Simulation summary

Fe8Ni (space group P63/mmc) / r2SCAN / atomic volume 11.9 Å3/atom
Mg3Mo (space group #129) / r2SCAN / atomic volume 20.8 Å3/atom
CaLa (space group #166), no spin / r2SCAN / atomic volume 39.9 Å3/atom
Ta3Mo12Co (space group #221) / r2SCAN / atomic volume 15.8 Å3/atom
Pt2MoO7 (space group #14) / r2SCAN / atomic volume 11.0 Å3/atom
Mo2O3 (space group #61) / r²SCAN+U / atomic volume 11.8 Å3/atom
NaSnAs (space group #186) / r2SCAN / atomic volume 27.3 Å3/atom
Sn6Ge (space group #4) / r2SCAN / atomic volume 33.4 Å3/atom
TiTa2AgZnSn2Ge (space group #75) / r2SCAN / atomic volume 18.6 Å3/atom
Rb2SrBeH6 (space group #1) / r2SCAN / atomic volume 16.3 Å3/atom
WGa (space group C2/m) / r2SCAN / atomic volume 18.2 Å3/atom
ZrTi2C (space group #166) / r2SCAN / atomic volume 15.6 Å3/atom
Ti5Si2O (space group #62) / r2SCAN / atomic volume 14.0 Å3/atom
Ca2FeAl2Si3O12(OH) (space group #11) / r²SCAN+U / atomic volume 10.5 Å3/atom
MoS2 (space group #187) / r²SCAN+D4 / atomic volume 19.8 Å3/atom [measured: MoS2 (R3m): volume = 17.61 Å³/atom (diffraction)]
CaZrSe3 (space group #11) / r2SCAN / atomic volume 27.9 Å3/atom